How well do first-principles methods describe CsCoCl3 (P63/mmc)?

Lattice constant c. Calculations give 5.781 Å with DFT (PBEsol), 5.939 Å with DFT (PBE) and 5.978 Å with r2SCAN meta-GGA. Experiment gives 6.032 Å (diffraction) and 6.03 Å (hexagonal, CsNiCl3 type).

Volume. Calculations give 27.21 Å³/atom with r2SCAN meta-GGA, 26.38 Å³/atom with r²SCAN+U+rVV10, 25.41 Å³/atom with DFT (PBEsol), 26.13 Å³/atom with r²SCAN+rVV10, 27.64 Å³/atom with r²SCAN+U, 28.46 Å³/atom with PET-OMat-S (machine-learned potential), 28.11 Å³/atom with DFT (PBE) and 28.39 Å³/atom with MACE-MPA-0 (machine-learned potential). Measurements give 27.09 Å³/atom (diffraction).

Lattice constant a. Calculations give 7.394 Å with DFT (PBE), 7.249 Å with r2SCAN meta-GGA and 7.128 Å with DFT (PBEsol). Experiment gives 7.19 Å (hexagonal, CsNiCl3 type) and 7.202 Å (diffraction).

Curie-Weiss temperature. Calculations give -37 K with r²SCAN+U+rVV10 and -32 K with r²SCAN+U+rVV10 fit to orders. Experiment gives -100 K.